When Rb2ZnSnTe4 (I-42m) (uniaxial [001] strain of -1.5%) is calculated with rMGGAC, the theoretical band gap is 1.61 eV. When LuScTa2O8 (P2) ((100) biaxial strain, ε = +0.75%) is calculated with r2SCAN, the lattice constant a is 4.882 Å, the lattice constant b is 5.754 Å, the lattice constant c is 5.219 Å, the density is 8.046 g/cm³, the mean distance to the nearest neighbour is 1.968 Å and the shortest distance from Sc to its first shell of neighbours is 2.112 Å. We ran LDA on TiFe4In (F-43m) ((111) biaxial strain, ε = +2.4%) (remark: doubtful) and found that its energy relative to the unstrained cell is 15.30 meV/atom and its mean in-plane stress, positive in tension is 8.012 GPa. When Pb5SSe2Te2 (R-3m) (43% unlike-species pairs, R-3m ordering) is calculated with GFN1-xTB (tight binding), the volume is 26.9 Å³/atom. In the lab, FeGaO3 (orthorhombic Pc2_1n, Pna21) shows a saturation moment per atom of 0.09 μB (ceramic, 5 K, vibrating sample magnetometry). When gallium ferrite (FeGaO3) (P63/mmc) (moments alternating up-down-up-down) is calculated with r2SCAN, the net magnetic moment is 0.00 μB/atom. We ran HSE06 on V2W3O12 (Pbcn) and found that its net magnetic moment is 0.24 μB/atom. We ran HSE06+D3 on carbon tetraiodide (CI4) (I-42m) (uniaxial [110] strain of +0.8%) and found that its volume is 40.9 Å³/atom. When Ca4Ga3Ge (Pmm2) is calculated with PBEsol, the density of states within about 0.2 eV of the Fermi level is 0.602 states/eV per atom.